DFT results

Sb₂Se₃ (antimony selenide) in Pnma, orthorhombic, two-dimensional crystal, 1 layer thick by DFT-LDA → conduction band minimum below the vacuum level 4.5 eV [measured: Sb2Se3 (Pnma): electron affinity 4.15 eV]
wurtzite AlN in P63mc, (10-10) surface, 10.8 Å film by DFT (PBEsol) → conduction band minimum below the vacuum level 3.1 eV [measured: AlN (P63mc): electron affinity 1.9 eV]
Ge1 Se1 Sn2 Te2 in P3m1, trigonal, (112̄0)-oriented surface, film 6.4 angstroms in thickness by HSE06@PBE → conduction band minimum below the vacuum level 4.0 eV
Rb₂S (rubidium sulfide), (111)-oriented slab, thickness ≈ 9 Å, K substituted for the outermost Rb by WC → conduction band minimum below the vacuum level 0.7 eV
F4 Pb1 Sr1 in R3̄m, rhombohedral, (112̄0)-oriented surface, film 6.2 angstroms in thickness by DFT (PBE) → conduction band minimum below the vacuum level 1.2 eV
Al1 B2 P2 Sb1 in P3m1, trigonal, (112̄0)-oriented surface, film 7.2 angstroms in thickness by rSCAN → conduction band minimum below the vacuum level 4.6 eV
AlSb in F-43m, (110) surface, 13.2 Å film by HSE06@PBE → conduction band minimum below the vacuum level 3.9 eV [measured: electron affinity 3.6 eV ((110) face, photoelectric threshold minus the band gap)]
beta-thorium tetrachloride, (110)-oriented surface, film 17.9 angstroms in thickness by HSE03 → conduction band minimum below the vacuum level 3.9 eV
ordered CdSe₀.₅Te₀.₅ in P3m1, trigonal, (112̄0)-oriented surface, film 9.1 angstroms in thickness by DFT (PBE) → conduction band minimum below the vacuum level 4.1 eV
CdHgTe2 in P3m1, (11-20) surface, 11.5 Å film by rSCAN → conduction band minimum below the vacuum level 4.2 eV
Sb2 Se2 Te1 in R3m, rhombohedral, two-dimensional crystal, 3-layer-thick film by PBE+D3(BJ) (remark: doubtful) → conduction band minimum below the vacuum level 4.2 eV
PbF₂ (lead fluoride), (001)-oriented slab, thickness ≈ 8 Å, Cd substituted for the outermost Pb by HSE06 hybrid DFT → conduction band minimum below the vacuum level 3.0 eV
HfNI (hafnium nitride iodide) in R3̄m, rhombohedral, two-dimensional crystal, 3-layer-thick film by r2SCAN meta-GGA → conduction band minimum below the vacuum level 4.0 eV
β-gallium oxide in C2/m, monoclinic, (100)-oriented surface, film 17.9 angstroms in thickness by r2SCAN meta-GGA → conduction band minimum below the vacuum level 4.4 eV [measured: electron affinity 4 eV (single crystal, (100) face, photoemission spectroscopy)]
Bi3SbS3Te3 in Pm, sheet, 2 layers by PBE+D3(BJ) (remark: doubtful) → conduction band minimum below the vacuum level 5.0 eV
Al4PAs2Sb in P3m1, (11-20) surface, 4.1 Å film by DFT (PBE) → conduction band minimum below the vacuum level 3.7 eV